Calculations on Sc4Sb2SiP (space group P-3m1) with LDA yield a theoretical electronic band gap of 0.00 eV. Calculations on LiYI4 (space group P21/m) with r2SCAN+D3(BJ) yield a theoretical electronic band gap of 1.61 eV. With PBEsol+DMFT, we obtain for FeAu5 (space group Cmmm) (remark: not the ground state) a theoretical electronic band gap of 0.00 eV. Calculations on Co (space group Fm-3m) (AFM ↑↑↓↓) with TM yield a theoretical electronic band gap of 0.00 eV. As measured, Co (A1, Fm-3m) has a band gap of 0 eV (metallic, no gap). With HSE06, we obtain for ZnSnSCl2 (space group Cmcm) (uniaxial strain ε = -0.8% along [001]) a theoretical electronic band gap of 3.09 eV. Calculations on Hf2TiS6 (space group C2/m) with HSE06+D3(BJ) yield a theoretical electronic band gap of 1.30 eV. Calculations on Rb2NaCoH6 (space group P-3m1) (+3.6% [0001]/[1-100] shear strain) with DD-r2SCANH yield a theoretical electronic band gap of 6.15 eV. Calculations on Y3Pd2Mg (space group P4/mmm) with PBEsol+DMFT yield a theoretical electronic band gap of 0.00 eV. Calculations on CoNi2Sn (space group P4/mmm) with vdW-DF-C09 yield a theoretical electronic band gap of 0.00 eV. Calculations on InB5N3P3 (space group Cm) with r²SCAN yield a theoretical electronic band gap of 0.00 eV. Calculations on Ba3AlO4F (space group I4/mcm) (in the Sr3AlO4F lattice) with HSE06 yield a theoretical electronic band gap of 5.85 eV. Calculations on ordered RbMg0.5Cd0.5F3 (space group Fm-3m) (-2% (001) biaxial strain) with r2SCANh yield a theoretical electronic band gap of 7.01 eV. With HSEsol, we obtain for Sc2CI2 (space group P-3m1) a theoretical electronic band gap of 0.63 eV. Calculations on GeC (space group P3m1) (external pressure of 6 GPa) with HSE06 yield a theoretical electronic band gap of 2.75 eV. Calculations on Ta4NbFe (space group C2/m) with r²SCAN yield a theoretical electronic band gap of 0.00 eV. With MS-PBEl, we obtain for UPdSb2 (space group P4/nmm) (+3% (001) biaxial strain) a theoretical electronic band gap of 0.00 eV. Calculations on Ca2LaPt2PdGe3 (space group Amm2) with HSE06 yield a theoretical electronic band gap of 0.00 eV. With MN12-SX, we obtain for MnAl (space group Pm-3m) a theoretical electronic band gap of 0.00 eV. Calculations on CaMgPb2P4 (space group C2) with SCAN+rVV10 yield a theoretical electronic band gap of 0.67 eV. With r²SCAN, we obtain for Ag8Ni (space group I4/mmm) a theoretical electronic band gap of 0.00 eV. With rVV10, we obtain for FePd2Zn (space group I4/mmm) (AFM ↑↑↓↓) a theoretical electronic band gap of 0.00 eV. With HSE06, we obtain for La3NOS2 (space group C2/m) a theoretical electronic band gap of 2.95 eV. Calculations on LaBr3 (space group Cmcm) (on the lattice of NdBr3) with HSE06+D3(BJ) yield a theoretical electronic band gap of 3.60 eV. Experiment gives unstrained LaBr3 (P63/m) a band gap of 5.9 eV. Calculations on GdBi2O4Cl (space group P4/mmm) (-2% (001) biaxial strain) with HSE06 yield a theoretical electronic band gap of 2.61 eV. In experiments on unstrained GdBi2O4Cl (P4/mmm), the band gap is 2.34 eV (powder, diffuse reflectance). Calculations on ZrAuSn (space group P63mc) with HSE06 yield a theoretical electronic band gap of 0.00 eV. Calculations on Sn2ZrSSe5 (space group P3m1) with HISS yield a theoretical electronic band gap of 1.48 eV. Calculations on C2H6Zn (space group P21/c) (external pressure of 1 GPa) with B3LYP yield a theoretical electronic band gap of 5.93 eV. With TPSSh, we obtain for NaInP (space group P-1) a theoretical electronic band gap of 0.73 eV. Calculations on Ir3Se2Te4 (space group C2/m) (under uniaxial strain of +1.5% in the [100] direction, other dimensions fixed) with v2-sregTM yield a theoretical electronic band gap of 0.00 eV. With DD-RSH-CAM, we obtain for Ca2HfS4 (space group Pbam) (in the Sr2HfS4 lattice) a theoretical electronic band gap of 2.98 eV. Calculations on CdI2-type SnSe2 with MS-PBEl yield a theoretical electronic band gap of 0.96 eV. Measurements on SnSe2 (P-3m1) find a band gap of 1.0 eV (n-type). With r²SCAN, we obtain for ordered Cs0.25Rb0.25K0.5CaSb (space group I4mm) a theoretical electronic band gap of 1.88 eV.